[DFT (LDA)] BaZnPbGa2 (space group Imm2): cell volume per atom = 23.6 Å3/atom
[mBJ] KLaO2 (space group P6_3/mmc): calculated electronic band gap = 4.98 eV
[DFT-PBEsol] IrPt2CoAl4 (space group Cmmm): cell volume per atom = 13.4 Å3/atom
[CHGNet 0.3.0 (machine-learned potential)] MnTeS2 (space group R-3m), -1% biaxial strain in the (0001) plane: E(ε) − E(0) = 0.708 meV atom⁻¹, mean in-plane normal stress in the tension-positive convention = -0.670 GPa
[evGW0@r2SCAN] aluminum niobate (space group P2_12_12), +1% biaxial strain in the (100) plane: calculated electronic band gap = 4.09 eV
[DFT-HSE06] In4Pd6SnPb (space group C2/m), +1% biaxial strain in the (100) plane: D(E) averaged from about 0.4 eV below to about 0.4 eV above E_F = 0.247 states/eV per atom
[DFT-PBEsol] V2Ni2Au (space group P4/mbm): formation energy from the elements = -0.12 eV/atom
[PET-OMat-S (machine-learned potential)] Pt3NiGe4 (space group Pm): lowest optical-branch frequency at the BZ center (negative for an imaginary mode) = 53.06 cm⁻¹
[DFT-r2SCAN] gamma-yttrium disilicate (space group P2_1/c): cell volume per atom = 12.9 Å3/atom; vs measured: Y2Si2O7 (C2/m): volume = 12.92 Å³/atom (280 K, diffraction)
[DFT-r2SCAN] SrCaO2 (space group R-3m), -2% biaxial strain in the (0001) plane: electron band mass = 0.53 m₀
[rVV10] SnPt2STe4Se (space group Cm), +3% shear strain between [001] and [010]: D(E) averaged from about 0.2 eV below to about 0.2 eV above E_F = 0.309 states/eV per atom, E(ε) − E(0) = 1.055 meV atom⁻¹, tangential stress = 0.421 GPa
[r2SCAN+rVV10] La3Te4 (space group R-3m), on the lattice of La3Se4: D(E) averaged from about 0.2 eV below to about 0.2 eV above E_F = 0.313 states/eV per atom, Hill shear modulus = 20.90 GPa, Hill Young's modulus E_H = 57.67 GPa, single-crystal elastic constant C11 = 106.8 GPa, single-crystal elastic constant C12 = 53.34 GPa, single-crystal elastic constant C13 = 74.68 GPa